Calculations on the γ-Li₃PS₄ (110) surface with HSE06, as a correction to r2SCAN+rVV10 yield an IP (HSE06) of 6.47 eV and a depth of the HSE06 conduction band edge below the vacuum level at the most stable surface of 2.55 eV.
Calculations on the Mn₅Co₆Ge (011) surface (Immm, orthorhombic) with r2SCAN yield a vacuum work function of 4.35 eV.
With r2SCAN, we obtain for Ni4P8N (P1) (no spin) a formation energy from the elements of -0.25 eV atom⁻¹.
Calculations on Ag₃NbSe₄ (P-43m, cubic) with r2SCAN yield a modulus of elasticity in shear of 10 GPa and an E-modulus of 27 GPa.
With r2SCAN+U+rVV10, we obtain for In₂V₂O₇ (C2/m, monoclinic) a calculated density of 5.06 g/cc and an energy relative to competing phases of 50 meV/atom.
With PBEsol, we obtain for Sc₃SiN₂ (P6₃/mmc, hexagonal) a formation energy from the elements of -1.62 eV atom⁻¹.
Calculations on Ba₂InSbO₆ (P-3m1, trigonal) (non-spin-polarized) with r2SCAN yield a calculated density of 6.81 g/cc and a crystal binding energy relative to isolated atoms of 4.98 eV atom⁻¹. In experiments on Ba2InSbO6 (tetragonal), the density is 7.33 g/cm³.
With r2SCAN, we obtain for Mg₂Ge₃O₈ (P4₃32, cubic) a bulk modulus B_0 of 149 GPa.
Calculations on MgAl₂Te₄ (I-4, tetragonal) with r2SCAN yield a bulk modulus B_0 of 30 GPa.
With r2SCAN, we obtain for Cu₂HgSiSe₃S (Cm, monoclinic) a calculated density of 6.00 g/cc, an energy relative to competing phases of 11 meV/atom and a crystal binding energy relative to isolated atoms of 3.32 eV atom⁻¹.
With r2SCAN+rVV10, we obtain for the TiSnO₄ (130) surface (Cmmm, orthorhombic) a surface formation energy of 1.54 J/m².
With r2SCAN+U, we obtain for the CuCrTeO₆ (100) surface (P4₂nm, tetragonal) a surface formation energy of 0.82 J/m².
With r2SCAN, we obtain for ThMnAl (Imma, orthorhombic) a lowest energy change on exchanging the positions of two dissimilar atoms of 0.24 eV.
Calculations on ZrMo₃₁S₆₄ (P-6m2, hexagonal) with r2SCAN+rVV10 yield a mean atomic volume of 18.1 Å3/atom.
With r2SCAN, we obtain for Fe5SiB2 (I4/mcm) a total magnetic moment per atom of 1.41 μB per atom. When it is measured, the saturation moment per atom is 1.169 μB (tetragonal Cr5B3-type, powder, 10 K, M(H) magnetisation).
Calculations on galena (PbS) (Fm-3m) with the study of doping limits (r2SCAN, against HSE06's band edges) yield an n-type Fermi-level pinning position below the conduction band edge of -0.195 eV and a p-type Fermi level limit above E_v of -0.48 eV.